Simulation summary

* Ta3Mo2 [#166], neutral V_Mo defect, 35-atom cell: HSE03 density of states within about 0.4 eV of the Fermi level 0.662 states/eV per atom
* Pd2AgS3 [#164], Te_S defect, 1 in 18: PET-MAD-S 1.6 (machine-learned potential) substitution energy 0.30 eV
* Sr2NiGe2 [#12], neutral V_Ni defect, 30-atom cell, from the pure elements: LDA (remark: doubtful: it includes the strain energy of another functional's geometry) formation energy 1.08 eV
* In4BSb5 [Cm], Ga substituting for In (site 1 of 2), 1 in 12: LDA density of states within about 0.4 eV of the Fermi level 0.077 states/eV per atom
* Ba2TaRuO6 [#225]: r2SCAN lattice constant a 8.107 Å
* Pb4SnSe4Te [Cm], (010) surface, 6.5 Å film: LDA calculated smallest direct gap 0.794 eV; vs expt.: bulk Pb4SnSe4Te (alloy, Fm-3m): band gap 0.14 eV (300 K, handbook value)
* CdZn3Te4 [P-4m2], neutral H interstitial, 32-atom cell, from the pure elements: PBEsol formation energy 1.75 eV
* CsK2CdF5 [#71], (010) surface plane, 9.6 Å film: HSE06 surface energy 0.46 J/m²
* TiMo2Al2 [#127]: r²SCAN+SOC density of states within about 0.2 eV of the Fermi level 0.322 states/eV per atom
* Pd3Au4Cu [#12]: PBEsol (remark: doubtful: the average over energy may be far from the value at the Fermi level itself, and can even change the other way) density of states within about 0.4 eV of the Fermi level 0.550 states/eV per atom
* Pt3Ag5 [#123], neutral V_Ag defect (site 1 of 3), 32-atom cell: HSE06 (remark: doubtful) density of states within about 0.4 eV of the Fermi level 0.547 states/eV per atom
* Ta2V3Mo [#166], Cr_V defect, 1 in 12: HSE06 (remark: doubtful: the average over energy may be far from the value at the Fermi level itself, and can even change the other way) density of states within about 0.4 eV of the Fermi level 0.322 states/eV per atom